Simulation summary

Task: estimate the HSE06 result for Ca2Rh2Zn (Immm).
Answer: density of states within about 0.2 eV of the Fermi level 0.263 states/eV per atom

Q: What does HSE06 give for tetragonal WAg₅Zn₄ (P4/mmm, #123)?
A: The density of states within about 0.2 eV of the Fermi level is 0.307 states/eV per atom.

Task: estimate the r2SCAN result for tetragonal Pb₄Zr₃O₁₀ (I4/mmm, #139).
Answer: reflectance at 589 nm 20.92 %, refractive index at 589 nm 2.686, extinction coefficient at 589 nm 0.000, refractive index at 193 nm 2.394, extinction coefficient at 193 nm 1.978 and onset of strong absorption (10 per μm) 3.403 eV

Q: What does PET-OMat-S (machine-learned potential) give for trigonal In₆P₃AsSb₂ (P3m1, #156)?
A: The shear modulus (Hill average) is 21.78 GPa, the Young's modulus (Hill average) is 56.51 GPa, the elastic constant C11 is 78.25 GPa, the elastic constant C12 is 30.16 GPa, the elastic constant C13 is 28.56 GPa and the elastic constant C33 is 87.50 GPa.

Task: estimate the HSE06 result for vacancy-ordered double perovskite Rb₂SeBr₆ (+2.4% uniaxial strain along [111], other dimensions held).
Answer: mean distance to the nearest neighbour 2.842 Å, shortest distance from Rb to its first shell of neighbours 3.804 Å and longest distance from Rb to its first shell of neighbours 3.884 Å

Task: estimate the r²SCAN+D3(BJ) result for orthorhombic CO₂ (Pnma, #62).
Answer: hole mass (harmonic mean over directions) 3.574 m_e

Q: What does r2SCAN give for ScNb2O6 (P21/c)?
A: The volume is 12 Å³ per atom.

Task: estimate the v2-sregTM result for monoclinic Sn₂BiTeSe₃ (C2, #5).
Answer: density of states within about 0.4 eV of the Fermi level 0.280 states/eV per atom

Q: What does PBEsol give for rhombohedral Pt₃Mn₄ (R3, #146) (at 10 GPa) (remark: not the ground state; doubtful: the cells may be in different spin or electronic states, so their differences needn't come from the stated change)?
A: The net moment is 0.2 μB per atom.

Q: What does PET-MAD-S 1.6 (machine-learned potential) give for W2MoS6 (P-6m2) (remark: doubtful: it includes the strain energy of another functional's geometry)?
A: The energy of formation is -1.0 eV per atom.

Task: estimate the WC result for orthorhombic BaPbTi₂O₆ (Amm2, #38) (+2.4% uniaxial strain along [010]).
Answer: calculated smallest direct gap 2.663 eV

Q: What does Stillinger-Weber (force field) give for Hg2Zn3Se3Te2 (Cm) (remark: without LO-TO splitting)?
A: The top optical phonon is 310 cm⁻¹.

Q: What does HSE06 give for Ruddlesden–Popper Sr₃Ru₂O₇ (I4/mmm, #139) (-2% biaxial strain in the (110) plane)?
A: The calculated band gap is 0.0 eV.

Q: What does PBEsol give for Fe3Pt (Immm)?
A: The lowest optical phonon at the zone centre (negative if imaginary) is 108.0 cm⁻¹.

Q: What does PBEsol give for monoclinic CoNi₅ (C2/m, #12)?
A: The lattice constant a is 4.240 Å, the lattice constant b is 7.339 Å, the lattice constant c is 4.242 Å, the density is 9.410 g/cm³, the mean distance to the nearest neighbour is 2.440 Å and the β of the conventional cell is 109.6 °.

Q: What does r2SCAN give for TeO3 (R-3c) (-1.6% uniaxial strain along [0001])?
A: The volume is 12 Å³ per atom.
When unstrained TeO3 (R-3c) is measured, the volume is 11.27 Å³/atom (diffraction).

Task: estimate the PET-OMat-S (machine-learned potential) result for TiNiGe (P-62m) (at 20 GPa).
Answer: volume 13 Å³ per atom

Task: estimate the v2-sregTM result for monoclinic Fe₂PdPtTe₈ (C2/m, #12) (+2% biaxial strain in the (001) plane).
Answer: net moment 0.2 μB per atom

Task: estimate the rVV10 result for trigonal HfVSe₃Te (P3m1, #156).
Answer: bulk modulus 35 GPa

Task: estimate the r2SCAN result for tetragonal Mn₂FeIr₂CoAl₂ (P-4m2, #115).
Answer: net moment 1.4 μB per atom

Q: What does PET-OMAD-S (machine-learned potential) give for B4AlP3As2 (Imm2)?
A: The lowest optical phonon at the zone centre (negative if imaginary) is 124.5 cm⁻¹.

Task: estimate the PBEsol result for orthorhombic PbTi₂SnO₆ (Amm2, #38) (-1.5% uniaxial strain along [100]).
Answer: energy relative to the unstrained cell 0.951 meV/atom and uniaxial stress, positive in tension -1.720 GPa

Q: What does PBEsol give for triclinic Na₂Ba₂UO₂S₄ (P-1, #2) (+3.6% uniaxial strain along [001])?
A: The hole mass (harmonic mean over directions) is 1.372 m_e, the energy relative to the unstrained cell is 3.760 meV/atom and the uniaxial stress, positive in tension is 1.508 GPa.

Task: estimate the r2SCAN result for orthorhombic Zr₂MnNi₂ (Immm, #71).
Answer: reflectance at 589 nm 57.41 %, refractive index at 589 nm 3.234, extinction coefficient at 589 nm 3.528, refractive index at 193 nm 1.155 and extinction coefficient at 193 nm 2.067